Computed values

ilmenite-type magnesium metagermanate, uniaxial strain ∥ [0001]: -0.5% / PBEsol / volume 9.7 Å³ per atom [measured: unstrained MgGeO3 (R-3): volume = 9.67 Å³/atom (diffraction)]
tetragonal Hg<sub>2</sub>BC<sub>2</sub> in No. 139 / HSE06 / volume 13.8 Å³ per atom
rhombohedral GaAl<sub>3</sub>BAs<sub>5</sub> in No. 160, (0001)-plane biaxial strain: -0.75% / r²SCAN / volume 20.8 Å³ per atom
orthorhombic CsLiCu<sub>2</sub>Br<sub>4</sub> in No. 23, uniaxial strain ∥ [100]: +0.5% / PBEsol / volume 30.9 Å³ per atom
LiSrAs in P-6m2 / rSCAN / volume 24.2 Å³ per atom [measured: LiSrAs (Pnma): volume = 23.13 Å³/atom (295 K, diffraction)]
SrCuGa in P4/nmm / MACE-MPA-0 (machine-learned potential) / volume 24.6 Å³ per atom
L12 Ag<sub>3</sub>Mg / vdW-DF3-opt1 / volume 17.2 Å³ per atom [measured: volume = 17.34 Å³/atom (diffraction)]
rhombohedral In<sub>2</sub>Al<sub>2</sub>PSb<sub>3</sub> in No. 160, (0001)-plane biaxial strain: -2% / PET-OMat-S (machine-learned potential) / volume 29.8 Å³ per atom
MnFe2Pb3 in Cmmm / HSE06 / volume 22.3 Å³ per atom
rhombohedral Sn<sub>4</sub>SiGe<sub>5</sub> in No. 160, at 1 gigapascals / HSE06 / volume 26.8 Å³ per atom
tetragonal BAl<sub>4</sub>Sb<sub>5</sub> in No. 82 / MACE-MPA-0 (machine-learned potential) / volume 27.4 Å³ per atom
antiperovskite La<sub>3</sub>AlC / HSE06 / volume 28.5 Å³ per atom
orthorhombic Ti<sub>2</sub>PtNiSi<sub>2</sub> in No. 31 / r²SCAN / volume 13.9 Å³ per atom
hexagonal RuAl<sub>5</sub> in No. 189 / MS1 / volume 14.8 Å³ per atom
monoclinic SnGe in No. 12, at 6 gigapascals / HSE06 / volume 26.3 Å³ per atom
Ag2Au2SnPbO4 in C2 / r²SCAN / volume 17.4 Å³ per atom
hexagonal SnFe<sub>3</sub>Ge<sub>2</sub> in No. 191, uniaxial strain ∥ [11-20]: -1.5% / SevenNet-l3i5 (machine-learned potential) / volume 15.3 Å³ per atom
Co2VSi3 in P-4m2 / PET-OMat-S (machine-learned potential) / volume 13.1 Å³ per atom
SnGe7C4 in P3m1, -0.5% uniaxial strain along [11-20] / PBEsol / volume 15.8 Å³ per atom
InSe in I4/mmm / r²SCAN / volume 32.7 Å³ per atom
WNbZrSnS8 in P-1 / HSE06 / volume 22.4 Å³ per atom
monoclinic Al<sub>2</sub>Ge<sub>2</sub>O<sub>7</sub> in No. 12 / r²SCAN / volume 10.7 Å³ per atom [measured: Al2Ge2O7 (C2/c): volume = 11.39 Å³/atom (diffraction)]
orthorhombic FrPtH<sub>2</sub> in No. 63 / OFR2 / volume 22.3 Å³ per atom
cubic Mg<sub>2</sub>AlNbO<sub>6</sub> in No. 225 / PBEsol / volume 10.8 Å³ per atom